ScCa2AsS2 (P3m1, no. 156) by r2SCAN+rVV10 → V/N 22 Å3/atom
Mo2BaO7 (P2_1/c, no. 14) by DFT-r2SCAN → V/N 15 Å3/atom
LiNdBe2F8 (P21) by DFT-r2SCAN → V/N 12 Å3/atom
α-quartz-type FePO4 by r2SCAN+U → V/N 14 Å3/atom [measured: volume 13.73 Å³/atom (diffraction)]